{"compound": "GaAlN2", "space_group": "P3m1", "system": "neutral Al interstitial, 36-atom cell, from the pure elements", "method": "GGA-PBEsol", "E_form [eV]": 7.31}
{"compound": "(010) GaInAsP surface", "space_group": "No. 26", "system": "14.3 Å slab", "method": "HSE06@PBE", "VBM depth below vacuum [eV]": 5.19}
{"compound": "magnesium cadmium zinc oxide (Mg3CdZn4O8)", "space_group": "No. 156", "method": "MACE-MPA-0 (machine-learned potential)", "ΔEf [eV/atom]": -1.96}
{"compound": "Zn3SeTe2", "space_group": "No. 8", "method": "PET-OMat-S+D3(BJ) (machine-learned potential)", "isotropic shear modulus μ (Hill approximation) [GPa]": 22.25, "E_VRH [GPa]": 58.37, "Poisson's ratio (Hill)": 0.312}
{"compound": "scandium aluminum nitride (ScAlN2)", "space_group": "No. 12", "method": "WC", "ΔEf [eV/atom]": -1.85}
{"compound": "(11-20) YbBaPBr surface", "space_group": "No. 160", "system": "8.9 Å slab", "method": "HSEsol", "remark": "4f levels left out", "calculated lowest direct bandgap [eV]": 1.848}
{"compound": "nickel oxide (NiO)", "space_group": "No. 166", "method": "r²SCAN", "maximum local spin moment [Bohr magnetons]": 1.543, "measured": "ordered moment = 1.8 μB (NaCl type, rhombohedrally distorted, for Ni)"}
{"compound": "lithium copper chloride (LiCuCl2)", "space_group": "No. 156", "system": "(11-20) surface, 3.9 Å slab", "method": "GGA-PBE", "E_vac − E_CBM [eV]": 2.62}
{"compound": "(001) FeSi-type AlPt surface", "system": "4.9 Å slab", "method": "WC", "density of states within about 0.2 eV of the Fermi energy [states/eV per atom]": 0.538}
{"compound": "hafnium tantalum carbide (HfTa2C3)", "space_group": "No. 139", "system": "(001) surface, 13.5 Å slab", "method": "rev-vdW-DF2", "density of states within about 0.2 eV of the Fermi energy [states/eV per atom]": 0.330}
{"compound": "α-WB", "space_group": "No. 141", "method": "LDA", "atomic volume [Å^3/atom]": 10.1, "measured": "volume = 10.27 Å³/atom (diffraction)"}
{"compound": "hcp Al", "space_group": "No. 194", "system": "neutral interstitial H atom, supercell size: 36 atoms, reference: pure elements", "method": "PBE+D3(BJ)", "remark": "doubtful: it includes the strain energy of another functional's geometry", "E_form [eV]": 0.66}